{"formula": "rock-salt TiN", "case": "+2% uniaxial strain along [001]", "experimental value": "unstrained TiN (Fm-3m): volume 9.51 Å³/atom (diffraction)", "xc": "PBE", "volume [Å3/atom]": 9.7}
{"formula": "cadmium zinc oxide CdZn5O6", "sg": "Pmm2", "case": "+2.4% biaxial strain in the (001) plane, other dimensions held", "xc": "PBE", "hole effective mass mh* harmonically averaged over directions [mₑ]": 0.199, "mean in-plane stress (negative in compression) [GPa]": 5.576}
{"formula": "Pb2Cd2S3Se", "sg": "P3m1", "xc": "PET-OMat-S (machine-learned potential)", "volume [Å3/atom]": 31.8}
{"formula": "ordered InSe0.5S0.5", "case": "2D sheet", "xc": "PBEsol+SOC", "remark": "doubtful", "VBM depth below vacuum [eV]": 6.26}
{"formula": "rutile SnO2", "sg": "P42/mnm", "case": "+1% uniaxial strain along [001]", "experimental value": "unstrained SnO2 (P42/mnm): density 7 g/cm³ (288 to 298 K); unstrained SnO2 (rutile, P42/mnm): a = 4.74, c = 3.19 Å", "xc": "PBEsol", "lattice parameter a [angstrom]": 4.756, "c [angstrom]": 3.249, "volumetric mass density [g/cm^3]": 6.812, "average distance from each atom to its closest neighbor [angstrom]": 2.062, "minimum distance from Sn to its nearest neighbors [angstrom]": 2.062, "d_max from Sn to its first coordination shell [angstrom]": 2.081}
{"formula": "silver bismuth oxide AgBiO2", "sg": "Pmc21", "case": "+2% biaxial strain in the (001) plane", "xc": "PBE", "lattice parameter a [angstrom]": 4.709, "b lattice parameter [angstrom]": 6.084, "c [angstrom]": 4.709, "volumetric mass density [g/cm^3]": 8.588, "average distance from each atom to its closest neighbor [angstrom]": 2.264, "minimum distance from Ag to its nearest neighbors [angstrom]": 2.368}
{"formula": "zirconium chromium niobium nitride ZrCr2Nb2N5", "sg": "Imm2", "xc": "r²SCAN", "remark": "not the ground state", "total magnetic moment per atom [μB per atom]": 0.55}
{"formula": "BaHgGeSe4", "sg": "Ama2", "case": "+3.6% shear strain between [001] and [010]", "xc": "LAK", "electron effective mass m* [mₑ]": 0.47}
{"formula": "ordered GaP0.5As0.5", "sg": "P3m1", "xc": "PBE+D3", "lowest zone-centre optic mode frequency (negative when imaginary) [1/cm]": 61.89}
{"formula": "CuPt-ordered GaAs0.5Sb0.5", "xc": "LAK", "remark": "doubtful: it includes the strain energy of another functional's geometry", "formation energy [eV atom⁻¹]": -0.35}
{"formula": "lanthanum scandium aluminum oxide La2ScAlO6", "sg": "C2/m", "xc": "LDA", "electron effective mass m* [mₑ]": 0.89}
{"formula": "Ag2ZnSiS4", "sg": "P-3m1", "xc": "LDA", "remark": "doubtful: it includes the strain energy of another functional's geometry", "formation energy [eV atom⁻¹]": -0.30}
{"formula": "gallium sulfide GaS", "case": "2D sheet", "xc": "GLLB-SC", "computed band-gap energy [eV]": 4.03}
{"formula": "Zn2Cd2O3S", "sg": "P4/mmm", "xc": "PBE", "remark": "doubtful", "electronic DOS in a window of about ±0.2 eV centered on the Fermi energy [states/eV per atom]": 0.099}
{"formula": "InCr2FeO4Cl4", "case": "sheet", "xc": "PBE", "remark": "not the ground state", "total magnetic moment per atom [μB per atom]": 0.89}
{"formula": "Li2WFe3O8", "sg": "Cc", "xc": "PBE+U", "total magnetic moment per atom [μB per atom]": 0.29}
{"formula": "beta-Ge3N4", "case": "+1% biaxial strain in the (0001) plane", "xc": "PET-OMAD-S (machine-learned potential)", "volume [Å3/atom]": 12.6}
{"formula": "Cd2ZnTe3", "sg": "I-4m2", "case": "-3% uniaxial strain along [001]", "xc": "bond-order (force field)", "remark": "without LO-TO splitting", "highest phonon wavenumber at q = 0 (without LO–TO splitting) [1/cm]": 236}
{"formula": "C14 NbFe2", "case": "+2% biaxial strain in the (0001) plane", "xc": "RPBE", "electronic DOS in a window of about ±0.4 eV centered on the Fermi energy [states/eV per atom]": 1.290, "spin polarization near the Fermi level [%]": -3.45, "highest spin magnetic moment among all atomic sites [μB]": 1.911}
{"formula": "SrCo2CO", "sg": "Fmmm", "xc": "RPBE", "total magnetic moment per atom [μB per atom]": 0.03}
{"formula": "FeAs2", "sg": "Pnnm", "case": "on the lattice of RuAs2", "experimental value": "unstrained FeAs2 (marcasite/loellingite type, Pnnm): band gap 0.2 eV (300 to 550 K, thermal gap, from slope Eg/2kT, resistivity vs temperature)", "xc": "LDA", "computed band-gap energy [eV]": 0.15}
{"formula": "KLiNb2O6", "sg": "R32", "xc": "HSE06@PBE", "computed lowest direct band-gap energy E_dir [eV]": 3.841}
{"formula": "HfSSe", "sg": "P3m1", "case": "+2.25% shear strain between [1-100] and [0001]", "xc": "SevenNet-l3i5+D3(BJ) (machine-learned potential)", "ΔE vs. the undeformed cell [meV per atom]": 0.563, "shear component of the stress tensor [GPa]": 0.351}
{"formula": "lanthanum iron bismuth oxide LaFe2BiO6", "sg": "R32", "xc": "PBEsol", "electronic DOS in a window of about ±0.2 eV centered on the Fermi energy [states/eV per atom]": 0.577, "spin polarization near the Fermi level [%]": -62.89, "highest spin magnetic moment among all atomic sites [μB]": 2.564}
{"formula": "ordered GeZr0.5Ti0.5O3", "sg": "Amm2", "xc": "mBJ", "electron effective mass m* [mₑ]": 2.04}
{"formula": "bismuth ruthenium cobalt oxide Bi2RuCoO6", "sg": "C2/m", "case": "at 3 GPa", "xc": "PBEsol", "remark": "doubtful", "volume [Å3/atom]": 11.5}
{"formula": "copper zinc germanide Cu6ZnGe", "sg": "P-6m2", "xc": "LDA", "remark": "doubtful: it includes the strain energy of another functional's geometry", "formation energy [eV atom⁻¹]": -0.05}
{"formula": "strontium lead zirconium oxide Sr2PbZr3O9", "sg": "P4/mmm", "case": "at 4 GPa", "xc": "PBE", "electron effective mass m* [mₑ]": 0.85}
{"formula": "GaScN2", "sg": "P3m1", "xc": "LDA", "computed lowest direct band-gap energy E_dir [eV]": 2.388}
{"formula": "γ-CuBr", "experimental value": "highest zone-centre phonon 135 cm⁻¹ (77 K, inelastic neutron scattering)", "xc": "PBEsol", "remark": "without LO-TO splitting", "highest phonon wavenumber at q = 0 (without LO–TO splitting) [1/cm]": 148}
{"formula": "iron cobalt zinc carbide Fe3Co3Zn2C2", "sg": "P4mm", "xc": "PBE", "remark": "doubtful: it includes the strain energy of another functional's geometry", "formation energy [eV atom⁻¹]": 0.00}
{"formula": "lead mercury selenide Pb3HgSe4", "sg": "Pm", "xc": "PBE", "remark": "doubtful: it includes the strain energy of another functional's geometry", "formation energy [eV atom⁻¹]": -0.36}